First-principles data

According to PBEsol, BaCuSnO4 in I4mm has a lattice constant a of 3.819 Å, a lattice constant c of 13.02 Å, a density of 6.708 g/cm³, a mean distance to the nearest neighbour of 2.106 Å, a shortest distance from O to its first shell of neighbours of 1.910 Å and a longest distance from O to its first shell of neighbours of 2.140 Å.

At the HSE06 level, ilmenite cadmium titanate in R-3, no. 148 (biaxially strained by +1% in the (0001) plane) shows a calculated smallest direct gap of 4.739 eV. In experiments on CdTiO3 (R-3), the band gap is 3.98 eV (film, 125.07 nm, UV-Vis transmission).